r2SCAN meta-GGA run on Sr2ThO4 in Pbam, no. 55, (111) slab finished: surface energy = 0.96 J/m²
r2SCAN meta-GGA run on Ba3Ir2O7 in I4/mmm, no. 139 finished: bulk modulus = 141 GPa
r2SCAN+rVV10 run on La3Cu2In3 in Cmcm, no. 63 finished: shear modulus μ = 24 GPa, Young's modulus (Y) = 63 GPa
r2SCAN+rVV10 run on γ-Mg2GeO4 finished: shear modulus μ = 110 GPa, Young's modulus (Y) = 274 GPa [observed: shear modulus = 110 GPa (spinel, single crystal, 298 K)]
r2SCAN+rVV10 (on a learned potential's structures, which DFT didn't relax again where its forces were small, with any size correction from that potential's own relaxations) run on Mg3ZrCd4 in P4/mmm, ion: H, by: interstitial, directions: 1 finished: hydrogen interstitial migration energy along the most favorable pathway = 0.19 eV
DD-RSH-CAM with spin-orbit coupling run on BiIn2AsS6 in P21 finished: calculated lowest direct band-to-band transition energy minus band gap in DD-RSH-CAM = 0.64 eV
r2SCAN meta-GGA run on Cu2HgSiSe3S in Cm, no. 8, neutral V_{Cu}, Cu-rich regime finished: defect formation enthalpy ΔH_f = 0.22 eV
r2SCAN+rVV10 run on Ag2MgGeS4 in I-4, no. 82, (001) slab finished: surface energy = 0.70 J/m²
the study of doping limits (r2SCAN+rVV10, against HSE06's band edges) run on stannite Cu2CdSnS4 finished: VBM-referenced Fermi energy at the hole-doping limit = 0.18 eV, n-type Fermi-level pinning position below the conduction band edge = 0.31 eV
r2SCAN+U+rVV10 run on SrMn2F6 in Pnma, no. 62 finished: volume = 14.2 Å3/atom
the study of a defect (r2SCAN, against HSE06's band edges) run on Ruddlesden-Popper Sr2TiO4 in I4/mmm, no. 139, La_{Ti} finished: ΔE_f of the defect at midgap under optimal growth conditions for its formation = 3.86 eV, mid-gap defect formation energy minimised over sites and allowed chemical potentials = 3.86 eV
HSE06+D3 run on YInS3 in Cmc21 finished: calculated bandgap energy = 2.83 eV
r2SCAN meta-GGA run on Cu2ZnSiSeS3 in Cm, no. 8 finished: volume = 18.6 Å3/atom
r2SCAN meta-GGA run on Sr2Au3As in Fmmm, no. 69 finished: calculated bandgap energy = 0.00 eV
r2SCAN meta-GGA run on Pt8Ge in I4/mmm, no. 139 finished: calculated density = 19.82 g/cc, formation energy with respect to competing phases = 52 meV atom⁻¹, cohesive energy E_c = 5.57 eV per atom, density of states at the Fermi level = 1.11 per eV per atom
r2SCAN meta-GGA run on VCo2Ga4 in R-3m, no. 166 finished: formation enthalpy = -0.20 eV per atom
r2SCAN meta-GGA run on CuGa2AsSe2 in I-4m2, no. 119 finished: bulk modulus = 70 GPa
HSE06 hybrid DFT run on Rb2HgSnS4 in C2 finished: formation enthalpy = -0.83 eV per atom
r2SCAN meta-GGA run on Cu4Zn3Ga2 in R-3m, no. 166, (10-14) slab finished: vacuum work function = 4.47 eV
r2SCAN meta-GGA run on Pt2GaSi2 in P63/mmc, no. 194, (20-21) slab finished: surface energy = 1.26 J/m²
r2SCAN meta-GGA run on FeCo3Al2 in P4/mmm, no. 123 finished: formation enthalpy = -0.42 eV per atom
r2SCAN+rVV10 run on LaSn2 in Cmcm, no. 63 finished: calculated density = 7.02 g/cc, formation energy with respect to competing phases = 35 meV atom⁻¹, cohesive energy E_c = 4.45 eV per atom, density of states at the Fermi level = 0.53 per eV per atom
r2SCAN meta-GGA run on LiSr2Ge2 in C2/m finished: calculated density = 4.11 g/cc, formation energy with respect to competing phases = 26 meV atom⁻¹, cohesive energy E_c = 3.19 eV per atom, density of states at the Fermi level = 0.49 per eV per atom
r2SCAN meta-GGA run on ThCr2Si2-type SmCo2Si2, (116) slab, spin polarisation off finished: vacuum work function = 3.88 eV
HSE06, as a correction to r2SCAN+rVV10 run on Na2MgSiO4 in Pc, no. 7, (010) slab (remark: about 0.4 eV less on a face of like energy) finished: HSE06-calculated ionization energy (IE) = 6.60 eV, electron affinity (EA) from the HSE06 hybrid functional = 0.87 eV
r2SCAN meta-GGA run on Ce3AsS3 in P213, no. 198, (100) slab (remark: on (100), N next to Ce, H to As and Ce) finished: r2SCAN E_act for NH3_ads dissociation = 0.51 eV, r2SCAN transition-state energy for NH3 dissociation = -0.414 eV
the study of adsorption in HSE06+D4 (starting from r2SCAN's structures) run on Sr2Ag(AsO4)2 in C2/m, (001) surface finished: hydrogen adsorption energy E_ads at the HSE06-D4 level = -1.73 eV
r2SCAN meta-GGA run on ZnTe in F-43m, no. 216, (110) slab finished: semi-local DFT ionization potential (IP) = 5.37 eV, semi-local DFT electron affinity (EA) = 3.58 eV [observed: ionisation energy = 5.76 eV ((110) face); ZnTe (cubic, F-43m): electron affinity = 3.5 eV]
r2SCAN+rVV10 run on monoclinic ThC2, (111) slab finished: surface energy = 1.34 J/m²
r2SCAN+rVV10 run on ordered CdTe0.2S0.8 in I-4m2, no. 119 (remark: no self-trapped carrier was found) finished: self-trapping energy for holes = 0.00 eV
r2SCAN meta-GGA run on CuGa3As2Te2 in P-4m2, no. 115, (001) slab finished: E_vac − E_VBM = 5.36 eV
r2SCAN+rVV10 run on Hg2CdSe2S in Cmc21, (010) surface finished: surface energy = 0.34 J/m²